Computed values

formula, symmetry, case, theory, remark, result, experiment
Al2WMo, "C2/m, monoclinic", "+2% biaxial strain in (001), no Poisson relaxation", rev-vdW-DF2, -, N(E) within ~0.2 eV of E_F 0.529 states/eV per atom; average electron speed at the Fermi level 6.244 10⁵ m/s, -
Ac2ZnSn, Fm-3m, -, PET-OMat-S (machine-learned potential), -, longitudinal wave velocity of the polycrystalline aggregate 2.784 km/s; v_t (polycrystal) 1.413 km/s; θ_D from elastic constants 148.1 K, -
Pd2AuAgZn2, "P-6m2, hexagonal", -, RPBE, doubtful: it includes the strain energy of another functional's geometry, formation enthalpy -0.27 eV/atom, -
Ba2SnMnO6, "P4/mmm, tetragonal", -, BLYP, not the ground state, net spin moment 0.30 μ_B/atom, -
GaAlSbAs, R3m, -, r2SCAN, -, formation enthalpy -0.37 eV/atom, -
hexagonal GST225, -, [1-100] axis strained uniaxially by +1%, rev-vdW-DF2, -, elastic strain energy 0.585 meV/atom; longitudinal stress in uniaxial tension (+) or compression (−) 0.637 GPa, -
Hf2SnGeO8, "Immm, orthorhombic", at a pressure of 5 GPa, PBEsol, -, lattice parameter along the a axis 6.219 Å; lattice parameter b 6.609 Å; cell parameter along the c axis 6.655 Å; ρ_calc 8.212 g/cm³; average nearest-neighbour interatomic distance 1.958 Å; shortest bond length from Sn to its first coordination sphere 1.996 Å, -
AlB3N3P, "Pmm2, orthorhombic", at a pressure of 4.5 GPa, HSE06@PBE, -, computed smallest direct gap 1.873 eV, -
TiMoCo2Si2, "Pmn21, orthorhombic", -, PBE, -, lattice parameter along the a axis 3.590 Å; lattice parameter b 6.122 Å; cell parameter along the c axis 6.961 Å; ρ_calc 6.900 g/cm³; average nearest-neighbour interatomic distance 2.369 Å, -
Fe2CoAu, "P4/mmm, tetragonal", ε_biax = -3% in the (110) plane, PBEsol, -, net spin moment 1.79 μ_B/atom, -
Cu2CoSnSe4 (copper cobalt tin selenide), "Fmm2, orthorhombic", at a pressure of 1.5 GPa, PBEsol, -, N(E) within ~0.4 eV of E_F 0.491 states/eV per atom; largest atomic spin magnetic moment 1.740 μB, -
TaNbCN, "R3m, rhombohedral", -, r2SCAN, doubtful: it includes the strain energy of another functional's geometry, formation enthalpy -0.97 eV/atom, -
SnGe10Si, "Pm, monoclinic", strained +1.5% in shear between [001] and [010], PET-OMAD-S (machine-learned potential), -, elastic strain energy 0.547 meV/atom; shearing stress 0.486 GPa, -
Cu2InAlSe4, "P-3m1, trigonal", "uniaxially strained by +2.25% along [11-20], zero transverse strain", GLLB-SC, -, m_e* 0.15 m0, -
HfZr2N3, P-3m1, -1% biaxial strain in the (0001) plane, PBEsol, -, mean atomic volume 11.5 Å^3/atom, -
SiGe, Amm2, -1.2% biaxial strain in the (100) plane, Tersoff (force field), without LO-TO splitting, highest-frequency Γ mode without LO–TO splitting 518 cm-1, "Si0.5Ge0.5 (diamond-type random alloy, Fd-3m): highest zone-centre phonon 490 cm⁻¹ (film, 300 K, Raman scattering)"